First-principles data

formula & symmetry & functional & spin magnetization μ₀M [T] & measured \\
\hline
AsFeNi & P4/nmm & r2SCAN + spin-orbit coupling & 0.81 & - \\
BFe₂Si₂Y & P4/mmm & r2SCAN + spin-orbit coupling & 0.48 & - \\
F₆K₂NaNi & I4/mmm & r2SCAN + spin-orbit coupling & 0.09 & - \\
FeMn₃ & Pmmm & r2SCAN + spin-orbit coupling & 1.23 & - \\
O₂V & I4/m & r2SCAN + spin-orbit coupling & 0.32 & - \\
Mn₂Ni₉Sn & P4/mmm & r2SCAN + spin-orbit coupling & 1.00 & - \\
Rb2MgVF6 & Fm-3m & r2SCAN + spin-orbit coupling & 0.25 & - \\
Co₅FeMn₆ & Immm & r2SCAN + spin-orbit coupling & 1.89 & - \\
Bi₂InMgO₆ & R3 & r2SCAN + spin-orbit coupling & 0.09 & - \\
Ti4Fe3Co2 & P-3m1 & r2SCAN + spin-orbit coupling & 0.52 & - \\
Al₄Fe₂Sc & I4/mmm & r2SCAN + spin-orbit coupling & 0.08 & - \\
TiNiSi-type CoGeMn & - & r2SCAN + spin-orbit coupling & 1.20 & saturation moment per atom = 1.38 μB (TiNiSi type) \\
quaternary Heusler CoMnNiSn & - & r2SCAN + spin-orbit coupling & 1.26 & saturation moment per atom = 1.2 μB (5 K, magnetisation isotherm to 50 kOe) \\
Ga₂MnNi & P4/mmm & r2SCAN + spin-orbit coupling & 0.69 & - \\
Ni₄PtY & F4̄3m & r2SCAN + spin-orbit coupling & 0.30 & - \\
Co₃Cu & R3̄m & r2SCAN + spin-orbit coupling & 1.42 & - \\
MnNi7 & Fm-3m & r2SCAN + spin-orbit coupling & 1.14 & - \\
Br₆Fr₂GdNa & Fm3̄m & r2SCAN + spin-orbit coupling & 0.23 & - \\
GeMn₂ & I4/mmm & r2SCAN + spin-orbit coupling & 0.72 & - \\
NiSbV₆ & Pm3̄ & r2SCAN + spin-orbit coupling & 0.40 & - \\
L12 FeNi₃ & - & r2SCAN + spin-orbit coupling & 1.43 & saturation magnetisation = 1.265 T (300 K) \\
CoCr₂Mn & Pmmm & r2SCAN + spin-orbit coupling & 0.96 & - \\
Fe₇Pt & Im3̄m & r2SCAN + spin-orbit coupling & 2.34 & - \\
Sc3Fe2Co7 & R-3m & r2SCAN + spin-orbit coupling & 1.01 & - \\
Mo2Co21B6 & Fm-3m & r2SCAN + spin-orbit coupling & 1.03 & - \\
Heusler Pd2MnSb & Fm-3m & r2SCAN + spin-orbit coupling & 0.79 & saturation moment per atom = 1.1 μB (powder) \\
Cr₄GaTe₈ & F4̄3m & r2SCAN + spin-orbit coupling & 0.37 & - \\
CaFe₂Ga & Pmma & r2SCAN + spin-orbit coupling & 0.75 & - \\
HfInRh₂ & Fm3̄m & r2SCAN + spin-orbit coupling & 0.09 & - \\
ZrCoNiAl & F-43m & r2SCAN + spin-orbit coupling & 0.41 & - \\
L12 AuPd₃ & - & r2SCAN + spin-orbit coupling & 0.14 & - \\
MnPd5In4 & P4/mmm & r2SCAN + spin-orbit coupling & 0.30 & - \\